Calculated properties

[PBEsol] Al₂BaC₂ (No. 164): average volume per atom = 15 Å3/atom
[HSE06] Hg₄MgSTe₄ (No. 44), -3% uniaxial strain along [001]: average volume per atom = 32 Å3/atom
[PBEsol] GeSi5C2 (Amm2): lowest zone-center optical phonon frequency (negative if imaginary) = 68.63 cm⁻¹
[r²SCAN] CGe₄Si₅ (No. 160), -2% uniaxial strain along [0001]: near-Fermi-level density of states (DOS, window half-width ≈ 0.2 eV) = 0.051 states/eV per atom, E_strain = 5.111 meV atom⁻¹, uniaxial stress (+ tensile, − compressive) = -4.287 GPa
[PBEsol] CuMgPt₆ (No. 225): polycrystalline longitudinal elastic wave velocity vl = 4.425 km s⁻¹, vt (polycrystal) = 2.209 km s⁻¹, Debye temperature from elastic wave velocities = 302.1 K
[SG4] CdSe₂Zn (No. 26): calculated min. direct gap = 0.834 eV; vs expt.: CdSe2Zn (alloy, F-43m): band gap 2.1 eV (experimental value quoted from Adachi's 2009 compilation)
[r²SCAN] CGe₂Pt₃Zr₃ (No. 119) (remark: without LO-TO splitting): maximum zone-center phonon frequency (no LO-TO splitting) = 257 cm⁻¹
[r²SCAN] CCoCrFeGa (No. 47): magnetic moment per atom = 0.9 μB per atom
[LDA] LiNbO₂ (No. 194) (remark: doubtful: it includes the strain energy of another functional's geometry): ΔEf = -2.8 eV per atom
[r²SCAN] LuSi2NbO8 (I-4) (remark: without LO-TO splitting): maximum zone-center phonon frequency (no LO-TO splitting) = 882 cm⁻¹
[LDA] AuPd2 (I4/mmm): average volume per atom = 15 Å3/atom
[WC] Cu₂O (No. 224), +1.5% biaxial strain in the (111) plane: calculated Eg = 0.5 eV; vs expt.: unstrained Cu2O (cuprite, Pn-3m): band gap 2.2 eV
[HSE06] SrBaTi2N4 (P4mm): calculated min. direct gap = 1.941 eV
[r²SCAN] Al₃As₃Ga₄Sb₄ (No. 160) (remark: doubtful: the gap is so narrow that the bands may be crossed or inverted): calculated Eg = 0.0 eV
[HSEsol] Ag₄LaY (No. 216): calculated Eg = 0.0 eV
[r²SCAN+D3(BJ)] SrCaO2 (I41/amd): average volume per atom = 15 Å3/atom
[MACE-MPA-0+D3(BJ) (machine-learned potential)] Ba3In4O9 (R-3): average volume per atom = 16 Å3/atom
[PBEsol] BaPd₂Sb (No. 166): near-Fermi-level density of states (DOS, window half-width ≈ 0.2 eV) = 0.507 states/eV per atom, mean Fermi velocity ⟨vF⟩ = 5.365 10⁵ m/s, G_Hill = 24.39 GPa, polycrystalline Young's modulus (Hill) = 64.73 GPa, elastic stiffness coefficient c11 = 131.4 GPa, elastic stiffness coefficient c12 = 59.08 GPa
[PBEsol] Ti2NbMoN2 (Imm2): average volume per atom = 13 Å3/atom
[HSE06] Al₂As₃Ga₂Sb (No. 38): average volume per atom = 24 Å3/atom
[HSE06] TeZn: calculated Eg = 2.2 eV; vs expt.: band gap 2.3 eV (zincblende)
[MACE-MPA-0+D3(BJ) (machine-learned potential)] HfS₂Se₄Zr₂ (No. 156), at 6 GPa (remark: without LO-TO splitting): maximum zone-center phonon frequency (no LO-TO splitting) = 344 cm⁻¹
[PBEsol] Ba₂S₃Sr (No. 164): average volume per atom = 30 Å3/atom
[PET-OMAD-S (machine-learned potential)] CaCs₂Se₂ (No. 72): lowest zone-center optical phonon frequency (negative if imaginary) = 29.33 cm⁻¹
[r²SCAN] CoMoSi (No. 189) (remark: doubtful): phonon-limited in-plane resistivity ρab at 300 K = 111.3 μΩ cm, phonon-limited resistivity along the c axis at 300 K = 120.2 μΩ cm, total EPC strength λ = 0.313, electronic MFP λe (T = 300 K) = 2.411 nm
[r²SCAN] CrRh₄ (No. 87), -1% uniaxial strain along [100]: magnetic moment per atom = 0.3 μB per atom
[PET-OMat-S (machine-learned potential)] AlInScSn (No. 2): average volume per atom = 22 Å3/atom
[HSE06+D3(BJ)] Mo4TeSSe6 (Cm) (remark: doubtful): conduction-band effective mass = 0.45 m₀
[r²SCAN] PbSi₅ (No. 12), +1.2% biaxial strain in the (001) plane: maximum distance from Pb to its first-shell neighbors = 2.667 angstrom, lattice strain Δd/d0 of the (001) planes = -0.553 %
[PBEsol] Al₂ScSi (No. 63): lowest zone-center optical phonon frequency (negative if imaginary) = 130.4 cm⁻¹, total EPC strength λ = 0.386, electronic MFP λe (T = 300 K) = 6.857 nm
[r²SCAN] MgO₂Zn (No. 123), at 5 GPa: mean κ_lat (T = 300 K) = 27.20 W m-1 K-1, κph(300 K) perpendicular to the c axis = 27.78 W m-1 K-1, phonon thermal conductivity along the c-axis at 300 K = 26.06 W m-1 K-1, directionally averaged lattice thermal conductivity at 300 K without isotope scattering = 28.20 W m-1 K-1
[r²SCAN] Al₃As₅B₂ (No. 160) (remark: without LO-TO splitting): maximum zone-center phonon frequency (no LO-TO splitting) = 664 cm⁻¹